HISS gives RbCrS$_{2}$ (R3m, #160) a computed E$_{g}$ of 2.92 eV.
r2SCAN predicts that SmAg2In (I4/mmm) has an E$_{form}$ of -0.32 eV per atom.
HSE06 gives TiHg (Pmma) a volume of 18.6 Å^3/atom. Measurements on TiHg (P4/mmm) find a volume of 18.29 Å³/atom (diffraction).
r2SCAN predicts that In$_{2}$Ga$_{4}$NP$_{4}$As (P1, #1) (+0.5% biaxial strain in the (100) plane) has a softest optical mode frequency at q = 0 (negative if unstable) of 69.11 1/cm.
PBEsol gives chalcopyrite MgSiP2 (I-42d) (+2% uniaxial strain along [110], other dimensions held) (remark: doubtful) a static relative permittivity of 11.7.
PBEsol+DMFT gives CoNiIn2 (P4/mmm) a largest long-lived d-shell local moment in the paramagnetic state of 0.495 μ_B, a maximum instantaneous local moment of a d shell of 1.433 μ_B and a m*/m$_{band}$ of 1.814.
PBEsol gives Zr$_{5}$Al (Cmmm, #65) a DOS within ~0.4 eV of E$_{F}$ of 1.093 states/eV per atom, an isotropic shear modulus μ (Hill approximation) of 35.66 GPa, a VRH Young's modulus of 95.81 GPa, a Γ-point frequency of the computational cell's topmost phonon branch of 253.1 1/cm, a Poisson's ratio (Voigt–Reuss–Hill average) of 0.344 and an aggregate compressional wave velocity V$_{P}$ of 4.850 km s⁻¹.
AM05 gives Cu$_{2}$GeSSe$_{2}$ (Imm2, #44) (remark: doubtful: it includes the strain energy of another functional's geometry) an E$_{form}$ of -0.23 eV per atom.
PET-OMat-S (machine-learned potential) gives Na$_{2}$SnGeCl$_{6}$ (R3, #146) (-1% uniaxial strain along [1-100]) a volume of 31.2 Å^3/atom.
PBEsol gives tetragonal SrCuO$_{2}$ (+0.75% uniaxial strain along [100]) (remark: without LO-TO splitting) a highest-frequency Γ mode without LO–TO splitting of 527 1/cm. In experiments on unstrained SrCuO2 (Cmcm), the highest zone-centre phonon is 580 cm⁻¹ (single crystal, polarized far-infrared reflectivity fit).
r²SCAN+SOC predicts that Ti4CoPd (P4/mmm) has a magnetic moment of 0.09 μB/atom.
HSE06 predicts that Pb$_{4}$Cd$_{2}$Se$_{5}$Te (P$\bar{3}$m1, #164) has an E$_{form}$ of -0.57 eV per atom.